First-principles data

crystal & symmetry & case & theory & remark & result & experiment \\
\hline
PtNi$_{2}$ & - & thin film exposing the (001) face, about 12 Å thick ({110} on the underlying cubic axes), with Ru for the outermost Ni & DFT-r2SCAN & - & DOS near E$_{F}$ (about ±0.2 eV) 1.106 states/eV per atom; spin polarisation in the vicinity of the Fermi level -21.40 %; highest spin magnetic moment among all atomic sites 1.325 μB & - \\
V$_{2}$MoO$_{8}$ & - & Hf$_{V}$ (site 2 of 2) in a sheet, 1 in 6 & DFT-HSE06 & doubtful & conduction band minimum below the vacuum level 6.80 eV & - \\
cadmium chromium sulfide (CdCr$_{2}$S$_{4}$) & I4$_{1}$/amd, #141 & Cu$_{Cd}$, 1 in 4 & BLYP & doubtful: it includes the strain energy of another functional's geometry & substitution energy 1.20 eV & - \\
InAl$_{4}$P$_{2}$As$_{3}$ & R3m, #160 & (11$\bar{2}$0) surface plane, 6.0 Å film & DFT-PBEsol & - & average distance from each atom to its closest neighbor 2.410 Å; film thickness (nucleus to nucleus) 4.896 Å; minimum nearest-neighbour distance 2.326 Å & - \\
CdHgSTe & Cm, #8 & - & PET-OMat-S (machine-learned potential) & - & B$_{0}$ 38 GPa & - \\
In$_{2}$Ga$_{3}$As$_{5}$ & C2, #5 & (100) surface plane, 13.9 Å film & DFT-PBEsol & - & surface energy 0.83 J m⁻² & - \\
Ti$_{3}$Pd$_{5}$ & P4/mmm, #123 & Mg$_{Ti}$ (next to 10 Pd and 4 Ti), 1 in 12 & AM05 & - & DOS near E$_{F}$ (about ±0.4 eV) 0.794 states/eV per atom & - \\
Sr$_{3}$VMnO$_{8}$ & R3m, #160 & - & DFT-PBEsol & - & computed maximum bandgap in the neighbourhood of the Fermi energy 1.411 eV; computed gap between the highest occupied and lowest unoccupied levels 1.083 eV & - \\
CsRbPb$_{2}$Sn$_{2}$O$_{7}$ & P3, #143 & - & DFT-PBEsol & - & unit-cell edge length a 6.171 Å; length of lattice vector c 8.696 Å & - \\
rhombohedral GeSe & R3m & - & DFT-PBEsol & - & B$_{0}$ 52 GPa & GeSe (Pnma): bulk modulus 37.9 GPa \\
hcp silver & - & - & WC & - & DOS near E$_{F}$ (about ±0.2 eV) 0.290 states/eV per atom; Fermi velocity averaged over the Fermi surface 13.27 10⁵ m/s & - \\
YScInN3 & Imm2 & (010) surface, 9.4 Å film & DFT-r2SCAN & - & surface energy 1.06 J m⁻² & - \\
Ba$_{2}$HgZnO$_{4}$ & P4/mmm, #123 & neutral V$_{Hg}$, under +2% of biaxial strain in the (001) plane (on the ordered crystal's own axes), 32-atom cell, from the pure elements & DFT-PBE & - & defect formation enthalpy ΔH$_{f}$ 1.52 eV & - \\
Al$_{3}$InGa$_{2}$As$_{6}$ & P1, #1 & - & DFT-PBEsol & - & V/N 23.6 Å³/atom & - \\
ScGeSbTe$_{4}$ & R3m, #160 & isolated sheet, 2 layers & rev-vdW-DF2 & doubtful & conduction band minimum below the vacuum level 4.62 eV & - \\
HfSn$_{3}$S$_{8}$ & P$\bar{3}$m1, #164 & isolated sheet, 1 layer & rVV10 & - & cleaving energy 0.35 J m⁻² & - \\